Simulation summary

formula & symmetry & system & theory & remark & result & experiment \\
\hline
zinc germanium dinitride & P-6m2 & P = 1.5 GPa & vdW-DF-cx & - & volume per atom 12.3 Å^3/atom & ZnGeN2 (Pna21) at ambient pressure: volume = 11.40 Å³/atom (diffraction) \\
YScAlN3 & Imm2 & (001) biaxial strain, ε_∥ = +3.6%, ε_⊥ = 0 & DFT (PBEsol) & doubtful & CBM effective mass 0.32 m_e & - \\
K2ClBr & R-3m & uniaxial strain ∥ [11-20]: +3% & vdW-DF-cx & - & frequency of the lowest Γ-point optical mode (negative values denote imaginary frequencies) 86.00 cm⁻¹ & - \\
Ba2HfO4 & I4/mmm & - & DFT (PBE) & - & calculated electronic band gap 3.51 eV & - \\
Ca3MnNb2O9 & P-3m1 & - & PBE+U & - & magnetization M 0.33 Bohr magnetons per atom & - \\
Zr3GeO8 & P4/mmm & P = 4.5 GPa & B3LYP+D3(BJ) & doubtful: the step to a band edge, which was taken from another method's bands, may not hold here & calculated electronic band gap 1.94 eV & - \\
FeCoPt2 & P4/mmm & - & DFT (PBEsol) & - & theoretical density 15.87 g/cm3; ⟨d_NN⟩ 2.639 angstrom; lattice parameter along the a axis 2.670 angstrom; c lattice constant 7.409 angstrom; minimum Pt–neighbor distance d_min 2.632 angstrom & - \\
PbSiCSn & P3m1 & - & BLYP+SOC & doubtful: it includes the strain energy of another functional's geometry & formation enthalpy 0.41 eV atom⁻¹ & - \\
PbTi2SnO6 & P4/mmm & - & TPSS & - & hole eff. mass (directional harmonic avg.) 0.392 m_e & - \\
zirconium diarsenide & Pnma & - & DFT (PBE) & - & lattice parameter along the a axis 6.855 angstrom; b 3.718 angstrom; c lattice constant 9.126 angstrom; theoretical density 6.885 g/cm3; ⟨d_NN⟩ 2.742 angstrom; shortest As–neighbor distance in the first coordination shell 2.603 angstrom & a = 6.801, b = 3.689, c = 9.027 Å (diffraction, on the paper's own axes) \\
monoclinic tungstia & P21/c & (001) plane strained biaxially by +2% & DFT (PBEsol) & - & E_strained − E_unstrained 2.746 meV per atom; ⟨σ_∥⟩ (tension positive) 1.048 GPa & - \\
Sn2Ge2SeTe3 & Cm & uniaxial strain ∥ [001]: +1.5% & r2SCAN meta-GGA & - & longest Ge bond length in the first coordination shell 3.438 angstrom & - \\
Ba2Hf2Bi3Br3 & P-6m2 & - & DFT-LDA & doubtful: it includes the strain energy of another functional's geometry & formation enthalpy -1.05 eV atom⁻¹ & - \\
SnGeSe2 & - & sheet, +0.8% uniaxial strain in its plane, at right angles to a shortest lattice vector & DFT (PBEsol) & doubtful: the k-points may have missed a band edge, or a crossing of bands & calculated lowest direct band-gap energy E_dir 1.037 eV & - \\
tungsten sulfide selenide & - & nanosheet, +2.25% uniaxial strain along the shortest lattice vector & GFN1-xTB (tight binding) & - & hole eff. mass (directional harmonic avg.) 0.756 m_e; E_strained − E_unstrained 5.008 meV per atom; uniaxial stress (tension positive) 2.284 N/m & - \\
WMoO6 & P4cc & (100) plane strained biaxially by -0.5% & r2SCAN meta-GGA & - & calculated electronic band gap 1.23 eV & - \\
SrZrTe3 & P63/mmc & - & PET-OMat-S (machine-learned potential) & - & formation enthalpy -1.03 eV atom⁻¹ & - \\
Ba2ZrPbO6 & Fm-3m & -2% biaxial strain in the (001) plane & DFT (PBE) & - & theoretical density 7.284 g/cm3; ⟨d_NN⟩ 2.260 angstrom; shortest O–neighbor distance in the first coordination shell 2.060 angstrom; longest O bond length in the first coordination shell 2.221 angstrom; perpendicular strain ε_⊥ along the (001) normal 1.347 % & - \\
La2AgInSb4 & P-4m2 & - & DFT (PBE) & - & lattice parameter along the a axis 4.470 angstrom; c lattice constant 11.27 angstrom; theoretical density 7.284 g/cm3; ⟨d_NN⟩ 3.173 angstrom & - \\
NaLiSn4As4 & P2/m & (001) plane strained biaxially by +1.6% & r2SCAN meta-GGA & - & volume per atom 25.5 Å^3/atom & - \\
Sc2MnIr5B2 & P4/mbm & - & DFT (PBE) & - & maximum local spin moment 3.430 Bohr magnetons & - \\
Y2Sc3AlN6 & P3m1 & (0001) plane strained biaxially by +1% & DFT-LDA & - & perpendicular strain ε_⊥ along the (0001) normal -0.501 % & - \\
TaNbSi4 & P2 & - & r2SCAN meta-GGA & - & formation enthalpy -0.49 eV atom⁻¹ & - \\
MnNbC2 & Amm2 & - & DFT (PBEsol) & - & formation enthalpy 0.36 eV atom⁻¹ & - \\
HgZnTe2 & P-4m2 & uniaxial strain ∥ [110]: -0.75% & DFT (PBEsol) & - & E_strained − E_unstrained 0.177 meV per atom; uniaxial normal stress (compression negative) -0.228 GPa & - \\
Cd4S3Se & C2/m & - & DFT (PBE) & - & density of states within about 0.2 eV of the Fermi energy 0.060 states/eV per atom & - \\
Hf2ZrN2 & R3m & - & DFT (PBE) & - & lattice parameter along the a axis 3.237 angstrom; c lattice constant 23.50 angstrom; theoretical density 11.12 g/cm3; ⟨d_NN⟩ 2.280 angstrom & - \\
trigonal barium silicide & P-3m1 & (0001) plane strained biaxially by -1.5% & DFT (PBE) & - & lattice parameter along the a axis 4.009 angstrom; c lattice constant 5.399 angstrom; theoretical density 4.277 g/cm3; ⟨d_NN⟩ 2.711 angstrom; shortest Si–neighbor distance in the first coordination shell 2.418 angstrom; longest Si bond length in the first coordination shell 2.418 angstrom & BaSi2 (high-pressure form, EuGe2 type, P-3m1): density = 4.26 g/cm³; unstrained BaSi2 (P-3m1): a = 4.047, c = 5.33 Å (experimental value quoted from Evers) \\
Sc2InN3 & Immm & uniaxial strain ∥ [100]: -3.6% & DFT (PBE) & - & low-frequency dielectric constant 49.2 & - \\
Ti2HfCN2 & P3m1 & (11-20) biaxial strain, ε_∥ = -4.5%, ε_⊥ = 0 & DFT (PBE) & - & calculated electronic band gap 0.00 eV & - \\
CuCl & Fm-3m & - & GFN1-xTB (tight binding) & without LO-TO splitting & maximum zone-center phonon frequency (no LO-TO splitting) 161 cm⁻¹ & CuCl (F-43m): highest zone-centre phonon = 173 cm⁻¹ (single crystal, 80 K, Raman) \\
Y2ScInN4 & R3m & - & DFT (PBE) & - & calculated electronic band gap 0.82 eV & - \\